First-principles data

Crystal  Symmetry  Case  experiment  Theory  Result
alpha-Pt$_2$Si  -  uniaxial [001] strain of +2%, laterally clamped  Pt2Si (I4/mmm): resistivity = 35.2 μΩ cm (film, 295 K, four-point probe)  PBEsol  lowest optical phonon at the zone centre (negative if imaginary) 123.6 cm⁻¹; resistivity from phonons at 300 K (in the basal plane) 4.911 μΩ cm; resistivity from phonons at 300 K (along c) 3.557 μΩ cm; electron-phonon coupling constant λ 0.251; electrons' mean free path at 300 K 33.46 nm
monoclinic scandium niobium oxide (ScNbO$_4$)  C2/c, No. 15  in the LuNbO$_4$ lattice  -  r2SCAN  lowest optical phonon at the zone centre (negative if imaginary) 107.9 cm⁻¹; mean electronic relative permittivity 5.061; long-wavelength refractive index (mean over directions) 2.250
tetragonal V-Mo-Cu-Al compound VMo$_3$Cu$_4$Al$_4$  I4mm, No. 107  at 8 GPa  -  MACE-MPA-0 (machine-learned potential)  lowest optical phonon at the zone centre (negative if imaginary) -26.76 cm⁻¹
trigonal titanium tin platinum selenide (TiSnPt$_3$Se$_{10}$)  P3m1, No. 156  at 1.5 GPa  -  r2SCAN+D3(BJ)  lowest optical phonon at the zone centre (negative if imaginary) 20.43 cm⁻¹
CaPtLi2  P4/mmm  on the lattice of CaPtAu2  -  HSE06  lowest optical phonon at the zone centre (negative if imaginary) -79.30 cm⁻¹
tetragonal Ru-In compound RuIn$_3$  P4$_2$/mnm, No. 136  -  -  MACE-MPA-0 (machine-learned potential)  lowest optical phonon at the zone centre (negative if imaginary) 45.13 cm⁻¹
NiNbP2  P63/mmc  -  -  HSE06  lowest optical phonon at the zone centre (negative if imaginary) 128.3 cm⁻¹
rhombohedral cesium scandium selenide (CsScSe$_2$)  R$\bar{3}$m, No. 166  -  -  SevenNet-l3i5 (machine-learned potential)  lowest optical phonon at the zone centre (negative if imaginary) 53.25 cm⁻¹
tetragonal barium cadmium telluride (BaCd$_3$Te$_4$)  P4/mmm, No. 123  -  -  MACE-MPA-0 (machine-learned potential)  lowest optical phonon at the zone centre (negative if imaginary) -73.63 cm⁻¹
MgAgCu2  P4/mmm  -  -  LDA  lowest optical phonon at the zone centre (negative if imaginary) 132.3 cm⁻¹
rhombohedral vanadium carbide (V$_2$C)  R$\bar{3}$m, No. 166  in the Mo$_2$C lattice  -  PBEsol  lowest optical phonon at the zone centre (negative if imaginary) 226.2 cm⁻¹
tetragonal Sr$_3$Sc$_2$O$_5$S  P4/mmm, No. 123  -  -  r2SCAN+D3(BJ)  lowest optical phonon at the zone centre (negative if imaginary) 44.32 cm⁻¹; mean electronic relative permittivity 4.209; long-wavelength refractive index (mean over directions) 2.052; birefringence (extraordinary less ordinary index) -0.009